DFT results

Q: What does PBEsol give for Ti2ZrHfO8 (space group #3)?
A: The theoretical smallest valence-to-conduction band gap at the same k-point is 2.829 eV.

Q: What does r²SCAN give for hcp scandium (+0.75% biaxial strain parallel to (10-10))?
A: The lowest optical phonon frequency at Γ (imaginary shown as negative) is 125.6 cm⁻¹.

Q: What does PET-MAD-S 1.6 (machine-learned potential) give for AlGaBN3 (space group #156) (under 5 GPa) (remark: without LO-TO splitting)?
A: The top zone-centre optical mode is 1133 cm⁻¹.

Task: estimate the PBE0@PBE result for Ga8Se7S (space group #156) (under 1 GPa).
Answer: theoretical smallest valence-to-conduction band gap at the same k-point 2.148 eV

Task: estimate the PBEsol result for NbPb2ScO6 (space group #25) (-0.8% uniaxial strain parallel to [010]).
Answer: E(ε) − E(0) 0.519 meV atom⁻¹ and uniaxial stress σ (positive in tension) -1.388 GPa

Q: What does revPBE give for RuZrHfN3 (space group #164)?
A: The density of states within about 0.4 eV of the Fermi energy is 0.219 states/eV per atom.

Q: What does SevenNet-l3i5 (machine-learned potential) give for ZrSc2SrO6 (space group #121)?
A: The ΔH_f is -3.18 eV atom⁻¹.

Task: estimate the PET-MAD-S 1.6+D3(BJ) (machine-learned potential) result for hexagonal indium(III) nitride (-0.75% biaxial strain parallel to (10-10)).
Answer: volume 15.3 A^3/atom
Experiment gives unstrained InN (P63mc) a volume of 15.39 Å³/atom (diffraction).

Task: estimate the PET-OMat-S (machine-learned potential) result for Pd4MnMgLi2 (space group #166) (-2.4% biaxial strain parallel to (0001)).
Answer: E(ε) − E(0) 10.00 meV atom⁻¹ and average in-plane normal stress (+ tensile, − compressive) -4.705 GPa

Task: estimate the GW (G0W0 from PBEsol) result for rhombohedral BTO (-1% uniaxial strain parallel to [0001]).
Answer: theoretical E_gap 4.21 eV
Measurements on unstrained BaTiO3 (tetragonal perovskite) find a band gap of 3.2 eV (approximate value).

Task: estimate the PBEsol result for AgNaClBr (space group #160) (-1.5% biaxial strain parallel to (0001)).
Answer: lowest optical phonon frequency at Γ (imaginary shown as negative) 75.71 cm⁻¹ and orientationally averaged electronic relative permittivity ε_r,∞ 3.884

Q: What does r²SCAN+rVV10 give for NbMoSe2Te2 (space group P-6m2) (remark: doubtful: it includes the strain energy of another functional's geometry)?
A: The ΔH_f is -0.63 eV atom⁻¹.

Task: estimate the PBE result for GaMn (space group #221) (remark: not the ground state).
Answer: density of states within about 0.4 eV of the Fermi energy 1.154 states/eV per atom and highest spin magnetic moment among all atomic sites 3.086 μB

Task: estimate the MACE-MPA-0 (machine-learned potential) result for AlSc4N5 (space group #166).
Answer: ΔH_f -1.78 eV atom⁻¹

Q: What does PBEsol give for WAsBr (space group #187) (remark: doubtful: it includes the strain energy of another functional's geometry)?
A: The ΔH_f is 0.09 eV atom⁻¹.

Task: estimate the PET-OMat-S (machine-learned potential) result for Al3RhNi2 (space group #123) (remark: without LO-TO splitting).
Answer: top zone-centre optical mode 359 cm⁻¹